PaSe₂Cl (P2₁/m, No. 11) was studied in optB86b-vdW, where its V/N equals 25 Å3/atom. Pb₂O(SeO₄) (C2/m, No. 12) was studied in DFT-PBE, where its V/N equals 18 Å3/atom. Ga(IO₃)₃ (P6₃, No. 173) was studied in r²SCAN+rVV10, where its V/N equals 14 Å3/atom. In the lab, it shows a volume of 14.56 Å³/atom (290 K, diffraction). PbCdSe₂ (P3m1, No. 156) was studied in r²SCAN+rVV10, where its V/N equals 29 Å3/atom. Ca3AlN3 (C2/m) was studied in DFT-PBE, where its V/N equals 15 Å3/atom. Within r²SCAN+rVV10, SrOsSi (P4/nmm) is found to have a V/N of 23 Å3/atom. Ca3MnO4 (Cmc21) was studied in r²SCAN+rVV10, where its V/N equals 13 Å3/atom. Within r²SCAN+U, RbFeTe₂O₈ (C2/m, No. 12) is found to have a V/N of 17 Å3/atom. Within DFT-PBE, O'3-NaNiO₂ (C2/m, No. 12) is found to have a V/N of 10 Å3/atom. When it is measured, the volume is 9.98 Å³/atom (diffraction). MgFeS₂ (R3̄m, No. 166) was studied in DFT (r2SCAN), where its V/N equals 17 Å3/atom. Within DFT-PBE, AlSiP₃ (Pnma, No. 62) is found to have a V/N of 18 Å3/atom. In experiments on it, the volume is 17.61 Å³/atom (diffraction). Within DFT (r2SCAN), Li2ZrAs2 (P-3m1) is found to have a V/N of 19 Å3/atom. MgCo₆P₄ (P6̄m2, No. 187) was studied in DFT-PBE, where its V/N equals 11 Å3/atom. When it is measured, the volume is 11.62 Å³/atom (diffraction). Within DFT (r2SCAN), MgSeO₄ (Cmcm, No. 63) (no spin) is found to have a V/N of 12 Å3/atom. Within r²SCAN+U, ZnAlCrO₄ (P4̄m2, No. 115) is found to have a V/N of 10 Å3/atom. Within DFT (r2SCAN), Hf₆CoBi₂ (P6̄2m, No. 189) is found to have a V/N of 21 Å3/atom. Within DFT (r2SCAN), Mn4AuZn (P4/mmm) is found to have a V/N of 15 Å3/atom. Within r²SCAN+rVV10, LiCrS₂ (Pnnm, No. 58) is found to have a V/N of 15 Å3/atom. Experimentally, LiCrS2 (P-3m1) has a volume of 15.57 Å³/atom (diffraction). Within r²SCAN+rVV10, AgTaCl₇ (P1̄, No. 2) is found to have a V/N of 27 Å3/atom. Rb2O2 (P63/mmc) (no spin) was studied in DFT (r2SCAN), where its V/N equals 21 Å3/atom. Within r²SCAN+rVV10, Sc₂S₃ (Pbcn, No. 60) is found to have a V/N of 20 Å3/atom. Within r²SCAN+rVV10, MnPtRh₂Se₆ (R3̄, No. 148) is found to have a V/N of 20 Å3/atom. monoclinic CuF₂ was studied in r²SCAN+rVV10, where its V/N equals 11 Å3/atom. Experimentally, it has a volume of 11.57 Å³/atom (diffraction). BaSr5O6 (P4/mmm) was studied in hybrid DFT (HSE06), where its V/N equals 18 Å3/atom. BeSe (P4/nmm, No. 129) was studied in rev-vdW-DF2, where its V/N equals 19 Å3/atom. Within DFT (r2SCAN), HoRhCuSi₂ (P4/nmm, No. 129) is found to have a V/N of 16 Å3/atom. Within r²SCAN+U, MnTcI₃Br₃ (P1, No. 1) is found to have a V/N of 35 Å3/atom. CsTaF₆ (R3̄, No. 148) was studied in hybrid DFT (HSE06), where its V/N equals 20 Å3/atom. Within DFT-PBE, Rh₃Sn (P6₃/mmc, No. 194) is found to have a V/N of 16 Å3/atom. Within DFT (r2SCAN), CoPdO₄ (Fdd2, No. 43) is found to have a V/N of 9 Å3/atom. KNiO3 (P63/mmc) was studied in r²SCAN+U, where its V/N equals 14 Å3/atom. Li(NH₃)I (Cmc2₁, No. 36) was studied in optB86b-vdW, where its V/N equals 16 Å3/atom.